At the PET-OMat-S (machine-learned potential) level, D022 TiAl3 (I4/mmm) (at 3 GPa) (remark: without LO-TO splitting) shows a highest-frequency Γ mode without LO–TO splitting of 357 cm^-1.
According to GGA-PBEsol, InGa$_2$P$_3$ (No. 156) (remark: without LO-TO splitting) has a highest-frequency Γ mode without LO–TO splitting of 369 cm^-1.
According to GGA-PBEsol, InCuAg (No. 216) (remark: without LO-TO splitting) has a highest-frequency Γ mode without LO–TO splitting of 186 cm^-1.
According to PET-OMAD-S (machine-learned potential), KLaS2 (R-3m) (+4.5% biaxial strain in the (0001) plane, other dimensions held) (remark: without LO-TO splitting) has a highest-frequency Γ mode without LO–TO splitting of 192 cm^-1.
According to GGA-PBEsol, NbV (No. 221) (at the lattice parameters of VMn) (remark: without LO-TO splitting) has a highest-frequency Γ mode without LO–TO splitting of 374 cm^-1.
At the r2SCAN meta-GGA level, TaVMoC2 (R3m) (remark: without LO-TO splitting) shows a highest-frequency Γ mode without LO–TO splitting of 666 cm^-1.
According to GGA-PBEsol, ordered Ga$_{0.5}$Al$_{0.5}$N (No. 156) ((0001) plane strained biaxially by +3%) (remark: without LO-TO splitting) has a highest-frequency Γ mode without LO–TO splitting of 677 cm^-1.
According to GGA-PBE, AgCd (Pm-3m) (remark: without LO-TO splitting) has a highest-frequency Γ mode without LO–TO splitting of 135 cm^-1.
At the GGA-PBEsol level, fluorite-type Al$_2$Pt ((110) plane strained biaxially by +1.5%) (remark: without LO-TO splitting) shows a highest-frequency Γ mode without LO–TO splitting of 296 cm^-1.
Measurements on CaS (Fm-3m) at ambient pressure find a highest zone-centre phonon of 229 cm⁻¹ (single crystal, infrared reflection). At the GGA-PBEsol level, rock-salt CaS (at 4 GPa) (remark: without LO-TO splitting) shows a highest-frequency Γ mode without LO–TO splitting of 259 cm^-1.
According to PET-OMAD-S (machine-learned potential), WC-type NbN (No. 187) (remark: without LO-TO splitting) has a highest-frequency Γ mode without LO–TO splitting of 540 cm^-1.
At the r2SCAN meta-GGA level, AlB2-type TiB2 (P6/mmm) (+1.2% uniaxial strain along [1-100]) (remark: without LO-TO splitting) shows a highest-frequency Γ mode without LO–TO splitting of 881 cm^-1.
According to GGA-PBEsol, NbVCP (No. 160) (remark: without LO-TO splitting) has a highest-frequency Γ mode without LO–TO splitting of 646 cm^-1.
At the PET-OMAD-S (machine-learned potential) level, Ag$_2$TaTi (No. 187) (remark: without LO-TO splitting) shows a highest-frequency Γ mode without LO–TO splitting of 210 cm^-1.
According to GGA-PBE, ZnCa$_2$N$_2$ (No. 139) (at 8 GPa) (remark: without LO-TO splitting) has a highest-frequency Γ mode without LO–TO splitting of 697 cm^-1.
According to GGA-PBEsol, B19 PtTi (No. 51) (remark: without LO-TO splitting) has a highest-frequency Γ mode without LO–TO splitting of 258 cm^-1.
At the PET-OMAD-S (machine-learned potential) level, AlBP$_2$ (No. 115) (remark: without LO-TO splitting) shows a highest-frequency Γ mode without LO–TO splitting of 654 cm^-1.
As measured, BeO (bromellite, P63mc) at ambient pressure has a highest zone-centre phonon of 1097 cm⁻¹ (Raman). At the GGA-PBEsol level, wurtzite BeO (No. 186) (at 3 GPa) (remark: without LO-TO splitting) shows a highest-frequency Γ mode without LO–TO splitting of 881 cm^-1.
According to DFT-LDA, half-Heusler PtHfGe (remark: without LO-TO splitting) has a highest-frequency Γ mode without LO–TO splitting of 187 cm^-1.
In the lab, unstrained PbSe (Fm-3m) shows a zone-centre TO phonon of 5.4 meV (far-infrared reflection). According to GGA-PBEsol, clausthalite (PbSe) ((001) plane strained biaxially by -1.6%) (remark: without LO-TO splitting) has a highest-frequency Γ mode without LO–TO splitting of 74 cm^-1.
At the PET-MAD-S 1.6 (machine-learned potential) level, hexagonal Na3P (P63/mmc) (+1% biaxial strain in the (0001) plane) (remark: without LO-TO splitting) shows a highest-frequency Γ mode without LO–TO splitting of 231 cm^-1.
According to PET-MAD-S 1.6 (machine-learned potential), Ti$_3$CN$_2$ (No. 164) (remark: without LO-TO splitting) has a highest-frequency Γ mode without LO–TO splitting of 609 cm^-1.
Experimentally, OsO2 (rutile, P42/mnm) at ambient pressure has a highest zone-centre phonon of 727 cm⁻¹ (B2g, highest of Raman-active modes only, Raman scattering). According to PET-OMAD-S (machine-learned potential), rutile-type OsO$_2$ (at 5 GPa) (remark: without LO-TO splitting) has a highest-frequency Γ mode without LO–TO splitting of 753 cm^-1.
At the GGA-PBE level, B2 RuSi (-1.5% uniaxial strain parallel to [110]) (remark: without LO-TO splitting) shows a highest-frequency Γ mode without LO–TO splitting of 254 cm^-1.
According to GGA-PBE, rock-salt TaC (remark: without LO-TO splitting) has a highest-frequency Γ mode without LO–TO splitting of 546 cm^-1.
According to GGA-PBEsol, Ta$_2$CSi (No. 25) (remark: without LO-TO splitting) has a highest-frequency Γ mode without LO–TO splitting of 609 cm^-1.
According to GGA-PBEsol, MgS$_2$ (No. 205) (remark: without LO-TO splitting) has a highest-frequency Γ mode without LO–TO splitting of 490 cm^-1.
According to GGA-PBEsol, PtCd (No. 187) (remark: without LO-TO splitting) has a highest-frequency Γ mode without LO–TO splitting of 188 cm^-1.
At the PET-OMAD-S (machine-learned potential) level, AgMo$_3$ (No. 221) (remark: without LO-TO splitting) shows a highest-frequency Γ mode without LO–TO splitting of 237 cm^-1.
Experiment gives RbF (Fm-3m) a highest zone-centre phonon of 156 cm⁻¹ (far-infrared reflection). According to GGA-PBE, rock-salt RbF (No. 225) (remark: without LO-TO splitting) has a highest-frequency Γ mode without LO–TO splitting of 135 cm^-1.
According to DFT-LDA, alpha-alane (AlH$_3$) (at 6 GPa) (remark: without LO-TO splitting) has a highest-frequency Γ mode without LO–TO splitting of 1985 cm^-1.
Experimentally, LiO (P63/mmc) has a highest zone-centre phonon of 790 cm⁻¹ (powder, Raman). At the GGA-PBEsol level, hexagonal LiO (No. 194) (remark: without LO-TO splitting) shows a highest-frequency Γ mode without LO–TO splitting of 829 cm^-1.